Computed values

## Na2PdH6 [Fm-3m]
PET-OMAD-S (machine-learned potential) results
volume per atom: 10.6 Å³ per atom

## Co3PtN [Pm-3m]
GGA-PBEsol results
volume per atom: 10.5 Å³ per atom

## titanium phosphide [R3m]
AM05 results
volume per atom: 15.0 Å³ per atom

## CdZn4SSe4 [I-4m2]
GGA-PBEsol results
volume per atom: 22.7 Å³ per atom

## Ti2GaSn [I-4m2]
optPBE-vdW results
volume per atom: 18.0 Å³ per atom

## Hf2GaSi3 [R-3m]
WC results
volume per atom: 15.6 Å³ per atom

## Ag3SbTe4 [I-42m]
r²SCAN+D3(BJ) results
volume per atom: 32.5 Å³ per atom

## KS [P-6m2]
HSE results
volume per atom: 31.2 Å³ per atom

## CdMg3Se2STe [Cm]
r²SCAN results
volume per atom: 27.6 Å³ per atom

## TiMnCoSn [F-43m], (001) in-plane biaxial strain of +3%
HSE results
volume per atom: 14.1 Å³ per atom

## KMg4PAs2 [P4/mmm]
optPBE-vdW results
volume per atom: 25.0 Å³ per atom

## TaAu3Al2 [P4/mmm]
optPBE-vdW results
volume per atom: 17.0 Å³ per atom

## MgCd3S2Te2 [Pm]
HISS+SOC results
volume per atom: 29.1 Å³ per atom

## ordered Sn0.5Ge0.5As [Cm]
MACE-MPA-0+D3(BJ) (machine-learned potential) results
volume per atom: 25.4 Å³ per atom

## lanthanum hafnate [C2/m]
r²SCAN results
volume per atom: 18.1 Å³ per atom

## cadmoselite (cadmium selenide)
r²SCAN results
volume per atom: 28.9 Å³ per atom
experimental value: volume 28.05 Å³/atom (diffraction)

## MgPd2Ga [Cmcm]
PET-OMat-S (machine-learned potential) results
volume per atom: 15.5 Å³ per atom

## YInSe2S [Cc]
GGA-PBEsol results
volume per atom: 25.8 Å³ per atom

## Mg6TeS5 [Pm]
r²SCAN results
volume per atom: 24.3 Å³ per atom

## Sr2ZnO2Br2 [C2/m], +1% biaxial strain in the (100) plane
DFT-LDA results
volume per atom: 20.6 Å³ per atom

## BiSb5O8S [P1]
GGA-PBEsol results
volume per atom: 17.3 Å³ per atom

## ordered Zn0.25Hg0.75Se [Amm2]
PET-OMAD-S (machine-learned potential) results
volume per atom: 28.5 Å³ per atom

## Mg2CdZn3O6 [P3m1]
N12 results
volume per atom: 10.0 Å³ per atom

## MoNi5 [Cmmm]
GGA-PBEsol results
volume per atom: 11.1 Å³ per atom